| crystal | symmetry | case | measured | functional | remark | result |
|---|---|---|---|---|---|---|
| Nd₂CoO₄ | No. 69 | - | - | PBEsol | not the ground state | formation energy from the elements -2.58 eV atom⁻¹ |
| LaCBr | - | ultrathin sheet, lattice parameters set to YCBr values | - | PBE | - | WF 4.90 eV |
| cubic ZrO2 | Fm-3m | - | ZrO2 (monoclinic, P21/c): highest zone-centre phonon 753 cm⁻¹ (powder, Raman spectroscopy) | SCAN | doubtful; without LO-TO splitting | top zone-centre optical mode 560 cm^-1 |
| LiMnS2 | C2/m | - | - | MACE-MPA-0 (machine-learned potential) | not the ground state; doubtful | B0 41 GPa |
| InSbSeTe₂ | - | ultrathin sheet | - | MACE-MPA-0 (machine-learned potential) | without LO-TO splitting | top zone-centre optical mode 184 cm^-1 |
| PbSiP₂ | No. 160 | (0001)-plane biaxial strain: -1.6% | - | PBE+D3(BJ) | - | cell parameter a 3.675 angstrom; theoretical density 4.996 g/cm3; average nearest-neighbor distance 2.336 angstrom; shortest P nearest-neighbour distance 2.194 angstrom; maximum distance from P to its first-shell neighbors 2.323 angstrom; (0001) out-of-plane strain 0.211 % |
| Li₂InGaO₄ | No. 12 | - | - | HSEsol | - | calculated band-gap energy 4.45 eV |
| HfSeTe | - | sheet | - | r2SCAN | - | electron affinity χ 4.71 eV |
| Zr₄Si₅P₃ | No. 6 | - | - | PET-OMat-S (machine-learned potential) | - | formation energy from the elements -0.74 eV atom⁻¹ |
| MgB2ZrO6 | R-3 | -0.75% biaxial strain in the (0001) plane | - | PBEsol | - | cell parameter a 4.721 angstrom; c lattice constant 15.20 angstrom; theoretical density 3.960 g/cm3; average nearest-neighbor distance 1.525 angstrom; shortest Zr nearest-neighbour distance 2.101 angstrom; maximum distance from Zr to its first-shell neighbors 2.101 angstrom |
| rock-salt TiN | Fm-3m | - | shear modulus 192 GPa (cubic), Young's modulus 350 GPa, C11 625 GPa (cubic), C12 165 GPa (cubic) | PBEsol | - | DOS within ~0.2 eV of EF 0.400 states/eV per atom; average band velocity magnitude at EF 7.371 10⁵ m/s; polycrystalline shear modulus in the Voigt-Reuss-Hill approximation 200.2 GPa; E_Hill 491.8 GPa; C11 642.5 GPa; C12 131.6 GPa |
| CdGe₂SnTe₅ | No. 156 | - | - | rev-vdW-DF2 | - | theoretical density 6.520 g/cm3; average nearest-neighbor distance 2.947 angstrom; cell parameter a 4.276 angstrom; c lattice constant 16.31 angstrom; mean Cd-site bond distance (CN = 6) 3.005 angstrom |
| CdHgTe₂ | No. 115 | uniaxial [100] strain of -2% | - | PBEsol | without LO-TO splitting | top zone-centre optical mode 148 cm^-1 |
| BaSrHf₂O₆ | No. 225 | (001)-plane biaxial strain: -3% | - | PBE | - | calculated direct gap Eg,dir 3.638 eV |
| Hf₂Zr₂TiN₅ | No. 166 | - | - | PBE | - | volume 11.5 Å^3/atom |
| HfMoO₅ | No. 8 | ordered Cm structure with 71% unlike-atom pairs | - | HSE06 | - | calculated band-gap energy 3.01 eV |
| InGaAlSb₃ | No. 44 | uniaxial [001] strain of -1% | - | PBE+D3 | doubtful: the gap is so narrow that the bands may be crossed or inverted | calculated direct gap Eg,dir 0.136 eV |
| MgCdZn2O4 | Pm | - | - | PBEsol | - | effective mass of electrons 0.16 m_0 |
| Ni3Fe | Pmmn | - | Ni3Fe (Cu3Au type, Pm-3m): saturation moment per atom 1.2 μB (ordered, approximate) | PBE | - | total magnetic moment per atom 1.14 Bohr magnetons per atom |
| Y₂ScBN₄ | No. 10 | - | - | r2SCAN0 | doubtful: the step to a band edge, which was taken from another method's bands, may not hold here | calculated band-gap energy 2.18 eV |
| Co2PdNi4 | R-3m | -1.2% biaxial strain in the (0001) plane | - | PET-OMat-S (machine-learned potential) | - | volume 11.4 Å^3/atom |
| Ir₅Ni | No. 187 | - | - | PET-OMat-S (machine-learned potential) | - | C44 75.91 GPa; Poisson's ratio νH in the Hill approximation 0.330; longitudinal sound speed in the polycrystalline material 4.832 km/s; transverse wave speed cT in a polycrystalline solid 2.432 km/s; elastic-constant Debye temperature TD 336.5 K |
| LiFe₆Ge₄ | No. 166 | +1.5% biaxial strain in (0001), no Poisson relaxation | - | PBEsol | doubtful | E_strain 6.424 meV/atom |
| MgY₂Se₄ | No. 187 | - | - | PBE | - | calculated band-gap energy 1.60 eV |